Computed values

mBEEF predicts that ordered Al0.5Ga0.5Pt (No. 139) has a volume per atom of 14.2 Å^3/atom.
sX-LDA gives Sr2Mn2OTe2F2 (No. 139) (-0.5% [110] uniaxial strain) a calculated electronic band gap of 2.76 eV.
HSE06 hybrid DFT predicts that ZrAlB4 (Pmmm) (1 + 1 superlattice) has a calculated electronic band gap of 0.00 eV.
DFT (PBEsol) predicts that 2H-carborundum (+2.4% [1-100] uniaxial strain, lateral dimensions fixed) has an E_strain of 8.844 meV atom⁻¹ and a uniaxial stress σ (positive in tension) of 11.54 GPa.
PBEsol on HSE06 bands+SOC gives MgZn2O3 (No. 119) (at a pressure of 10 GPa) a one-third of the trace of the electron mobility tensor at 300 K of 193.5 cm2/V·s, an ab-plane electron mobility μe at T = 300 K of 196.4 cm2/V·s and an electron mobility along the c axis at 300 K of 187.7 cm2/V·s.
HSE06 hybrid DFT predicts that CsCl-type ScRu has a volume per atom of 16.2 Å^3/atom. Measurements on ScRu (Pm-3m) find a volume of 16.43 Å³/atom (diffraction).
HSE06 hybrid DFT predicts that InAl3NSb3 (R3m) has a calculated electronic band gap of 0.00 eV.
GW (G0W0 from r2SCAN) gives ordered Mg0.25Zn0.25Cd0.5Te (No. 8) (-1.5% (010) biaxial strain) a calculated electronic band gap of 2.23 eV.
r2SCAN meta-GGA predicts that Ge3SeTe2 (No. 156) (+1.2% (0001) biaxial strain) has an E_strain of 2.188 meV atom⁻¹ and a mean in-plane stress σ∥ (positive = tensile) of 1.095 GPa.
HSE06 hybrid DFT predicts that ordered Na0.5Li0.5Se (No. 187) (remark: doubtful) has a calculated lowest direct bandgap of 1.277 eV.
WC predicts that MgTaRu2 (No. 123) has a calculated electronic band gap of 0.00 eV.
PET-OMAD-S+D3(BJ) (machine-learned potential) predicts that ScAl2N3 (No. 36) has an enthalpy of formation of -1.62 eV per atom.
HSE06+D3 gives H2HgNCl (Pmma) (-1% uniaxial strain along [010]) a calculated lowest direct bandgap of 3.969 eV.
HSE06 hybrid DFT gives Cs2Hg3Zr2S8 (P-1) a calculated lowest direct bandgap of 3.126 eV.
DD-r2SCANH predicts that Zn7S3Te4 (Imm2) (+1.5% shear strain between [001] and [100]) has a calculated lowest direct bandgap of 1.740 eV.
HSE06 hybrid DFT gives NbNi5 (F-43m) (at 4 GPa) a DOS within ~0.2 eV of EF of 0.432 states/eV per atom.
DFT (PBEsol) predicts that ordered Ga0.25Al1.75NSb (No. 160) has an enthalpy of formation of -0.50 eV per atom.
AM05 gives ordered Mg0.25Zn0.75O (No. 215) a volume per atom of 11.9 Å^3/atom.
r2SCAN meta-GGA gives Ca2Cu3Sn (No. 166) (constrained to the Ca2Pt3Sn lattice) a DOS within ~0.2 eV of EF of 0.415 states/eV per atom, a ħω_p (directional average) of 4.826 eV, an in-plane Drude plasma frequency of 4.278 eV, a c-axis unscreened plasma energy of 5.769 eV, a bulk resistivity × MFP, directional mean of 15.93 10⁻¹⁶ Ω m² and a bulk resistivity × MFP, basal plane of 19.36 10⁻¹⁶ Ω m².
SCAN+rVV10 gives ilmenite nickel titanium trioxide (remark: not the ground state) a largest on-site spin moment of 1.665 μB. When NiTiO3 (R-3) is measured, the ordered moment is 2.25 μB (powder, for Ni, neutron diffraction).
r2SCAN meta-GGA gives ordered Sn1.5Si1.5Pb (No. 156) an enthalpy of formation of 0.27 eV per atom.
AM05 gives ordered SnS0.75Se0.25 (No. 12) an enthalpy of formation of -0.40 eV per atom.
SCAN predicts that ordered In0.8Al0.2N (No. 160) (-3% [1-100] uniaxial strain) has a calculated electronic band gap of 0.15 eV.
DFT-LDA predicts that SrCdAg5 (No. 119) has a volume per atom of 19.5 Å^3/atom.